Calculated properties

Formula & Symmetry & System & Functional & Remark & Result & observed \\
\hline
Nb10C7 & C2/m & - & r2SCAN & - & K_0 236 GPa & - \\
CoMoF7 & P-1 & - & HSE06+D3 & - & calculated direct gap E_g^dir 1.81 eV; ρ_calc 3.93 g/cm^3 & - \\
Fe2WO6 & Cmc21 & - & r²SCAN+U & - & magnetization allowing for noncollinear spins 0.00 T; resultant moment per magnetic site with spin orientations relaxed 0.00 μ_B & - \\
IrBiSb & P21/c & - & r²SCAN with spin-orbit coupling & - & E_inv (r2SCAN, negative for inverted bands) 0.51 eV & - \\
NiAs-type MnSb & P63/mmc & - & r2SCAN & - & net magnetic moment μ 1.86 Bohr magnetons per atom & saturation moment per atom 1.75 μB \\
La2NbO5 & C2/m & - & r2SCAN & - & maximum local magnetic moment 0.30 μ_B; spontaneous magnetization 0.00 T; energy change from FM to the most stable non-FM ordering -7 meV per magnetic atom & - \\
Ni6GeSb & Fm-3m & - & the RPA on formation and cohesion (on r²SCAN's orbitals) & - & RPA formation energy -0.15 eV per atom; cohesive energy in the random-phase approximation 4.17 eV per atom & - \\
Mg3MnScN4 & C2/m & - & r2SCAN & - & E_form -1.03 eV per atom & - \\
MnFe5(10-11) surface & P63mc & - & r2SCAN & - & E_surf 2.02 J m-2 & - \\
BiSb & Pmma & - & r²SCAN+D4 & - & volume per atom 33.6 A^3/atom & - \\
ThFe & P21/m & - & PBEsol & - & E_form -0.04 eV per atom & - \\
Cu8MnTa10F60 & P-1 & - & r²SCAN+U & - & G 3 GPa; modulus of elasticity 7 GPa & - \\
Ti3NbCo8Al4(110) surface & Pm-3m & - & PBEsol & - & E_surf 2.37 J m-2 & - \\
ZnGe2(NH3)2(CH3)2S4 & I212121 & - & HSE06 & - & net magnetic moment μ 0.00 Bohr magnetons per atom & - \\
Ti6V6N11 & C2/m & - & r2SCAN & - & volume per atom 9.4 A^3/atom & - \\
calcite-type VBO3 & R-3c & u: 4.1, double counting: following, bands: r2scan, kelvin: 600 & r²SCAN+DMFT at 600 K with U = 4.1 eV, paramagnetic & - & band gap of the paramagnetic state from DMFT 1.2 eV; largest persistent on-site moment along one axis in the paramagnetic DMFT solution 1.98 μ_B; highest DMFT-calculated instantaneous local moment along the quantization axis 2.16 μ_B & - \\
K2TiO2S & Cmcm & - & r2SCAN & - & E_form -2.36 eV per atom & - \\
MnCr2O8 & P-3 & - & r²SCAN+U+rVV10 & the magnetic order is undecided & maximum local magnetic moment 2.52 μ_B; spontaneous magnetization 0.25 T; energy change from FM to the most stable non-FM ordering 0.0 meV per magnetic atom & - \\
TcCCl7 & P-1 & - & r²SCAN+rVV10 & - & E_form -0.65 eV per atom & - \\
SnGeO & P21/m & - & r²SCAN+rVV10 & - & E_form -0.91 eV per atom & - \\
GaSi5 & Cmce & - & PET-MAD, harmonic, on a structure that the potential relaxed and DFT didn't & - & lowest Γ-point optical phonon frequency from a machine-learned potential (negative if imaginary) -33 cm⁻¹; ML-potential frequency of the top Gamma-point phonon excluding the LO shift 512 cm⁻¹; MLIP-predicted frequency of the softest cell-doubling mode (negative for an unstable mode) -34 cm⁻¹; most negative phonon frequency (MLIP, 0 if no imaginary modes) -34 cm⁻¹; phonon ω_max (MLIP) 512 cm⁻¹ & - \\
CoSi(001) surface & P21/c & spin polarisation off & r2SCAN & - & E_vac − E_F 4.60 eV & CoSi (P213): work function 4.87 eV (polycrystal) \\
Sr3YScAs4 & Pnma & - & r2SCAN & - & ρ_calc 4.35 g/cm^3; E_compound − E_competing phases 54 meV/atom; cohesive energy 4.25 eV per atom & - \\
CaTa2S6 & P-3 & spin polarisation off & r2SCAN & - & ρ_calc 4.70 g/cm^3; cohesive energy 5.33 eV per atom & - \\